Simulation summary

IrRuCu2Al4 (P3m1) by HSE06 → E_form -0.47 eV per atom
ScRhCuSi2 (I-4m2) by PET-OMat-S (machine-learned potential) → VRH shear modulus G 50.20 GPa, Hill-averaged Young's modulus 134.2 GPa, elastic tensor component C11 165.6 GPa, elastic tensor component C12 103.9 GPa, elastic tensor component C13 123.4 GPa, elastic tensor component C33 235.9 GPa
Heusler LiAg2In (Fm-3m) by TM → volume 17.2 A^3/atom; vs experimental value: volume = 17.72 Å³/atom (diffraction)
PtCuAgZn (P4mm) by PBEsol → compression modulus 162 GPa
Sn2SiGe2 (R3m), at 6 GPa by r2SCAN+SOC → theoretical Eg 0.00 eV
Al4TeSe3At4 (P1) by rVV10 → theoretical Eg 0.92 eV
SnGeSi8C2 (Cm) by WC (remark: doubtful: it includes the strain energy of another functional's geometry) → E_form 0.39 eV per atom
herzenbergite (SnS), +1.2% biaxial strain in the (010) plane by PET-OMat-S (machine-learned potential) → wavenumber of the lowest-lying optical phonon at the Brillouin zone centre (negative if imaginary) 28.46 cm⁻¹, mean phonon thermal conductivity κph at a temperature of 300 K 1.699 W/(m·K), direction-averaged lattice contribution to the thermal conductivity at 300 K with every element isotopically pure 1.726 W/(m·K); vs experimental value: unstrained SnS (Pnma): thermal conductivity = 1.23 W/(m K) (polycrystal, 295 K, less the electrons' part, laser flash)
RuAl2 (Fddd), -1% biaxial strain in the (001) plane by N12-SX → volume 13.5 A^3/atom
Al2PSb (R3m), on the lattice of Ga2PSb by LDA → theoretical Eg 0.33 eV
LiLa2AuO2Te2 (P-4m2) by HSE06 → theoretical min. direct gap 2.201 eV
R-Nb2O5, -1% uniaxial strain along [001] by r2SCAN → longest Nb–neighbour distance in the first coordination sphere 2.203 angstrom, ⟨ε⊥⟩ 0.170 %
AlGa3N2As2 (P3m1) by LDA → volume 16.4 A^3/atom
Ga2Te5 (I4/m), +2.25% uniaxial strain along [100] by PBEsol (remark: without LO-TO splitting) → highest-frequency Γ mode without LO–TO splitting 231 cm⁻¹
WV3N4 (Cmm2) by PBEsol → E_form -1.18 eV per atom
Ti4Mo (C2/m) by r2SCAN → D_calc 5.714 g/cm3, avg. NN distance rNN 2.622 angstrom, a-axis lattice constant 13.15 angstrom, b-axis lattice constant 4.515 angstrom, c-axis length 2.872 angstrom, angle between the a and c axes of the conventional cell 101.5 degrees
MnNiPdS6 (P312) by HSE06 (remark: not the ground state) → net magnetic moment μ 0.33 μ_B/atom
Sn2Ge3S2Se3 (R3m), at 0.5 GPa by r2SCAN → a-axis lattice constant 3.952 angstrom, c-axis length 53.37 angstrom, D_calc 5.220 g/cm3, avg. NN distance rNN 2.664 angstrom, minimum distance from S to its nearest neighbors 2.568 angstrom, longest S–neighbour distance in the first coordination sphere 3.050 angstrom
PbTi2O5 (Pmmn), at 1.5 GPa by r2SCAN → relative volume change -5.724 %
Mo4AlPt3 (Amm2) by LDA (remark: doubtful: it includes the strain energy of another functional's geometry) → E_form -0.30 eV per atom
Cu3Sn (P63/mmc), +1% biaxial strain in the (0001) plane by r2SCAN → volume 14.2 A^3/atom; vs experimental value: unstrained Cu3Sn (Cmcm): volume = 14.29 Å³/atom (293 K, diffraction)
chalcopyrite AgGaTe2 by PBEsol → E_form -0.23 eV per atom; vs experimental value: formation enthalpy = -119.6 kJ/mol (298 K, EMF)
ScZrZnCd (I4/mmm), on the lattice of YZrZnCd by WC → DOS within ~0.2 eV of EF 1.123 states/eV per atom
rocksalt PbSe (Fm-3m) by M11 → theoretical min. direct gap 4.824 eV; vs experimental value: smallest direct gap = 0.29 eV (rocksalt, 300 K)
GaSe (C2/m) by HSE06+D3(BJ) → theoretical Eg 1.69 eV; vs experimental value: GaSe (layered): band gap = 2.05 eV
SiC (Pnnm), at 6 GPa by r2SCAN → longest C–neighbour distance in the first coordination sphere 1.597 angstrom, relative volume change -2.679 %
Fe2Pt3Ni (C2/m) by r2SCAN → wavenumber of the lowest-lying optical phonon at the Brillouin zone centre (negative if imaginary) 89.41 cm⁻¹
YTiIrZn (F-43m) by r2SCAN-L → E_form -0.45 eV per atom
Ti3Co2Cu (P-3m1) by PBEsol → volume 13.1 A^3/atom
Rh4Co (I4/m) by PBEsol → DOS within ~0.2 eV of EF 1.355 states/eV per atom, spin polarisation near the Fermi level -1.59 %, VRH shear modulus G 155.0 GPa, Hill-averaged Young's modulus 390.6 GPa, elastic tensor component C11 450.6 GPa, elastic tensor component C12 166.3 GPa
Rb2AgInI4 (P2/m) by SCAN → CBM effective mass 0.47 m_e
Ba2ZnCd3O6 (C2) by MACE-MPA-0 (machine-learned potential) → ω_max(Γ) of the simulation cell 488.1 cm⁻¹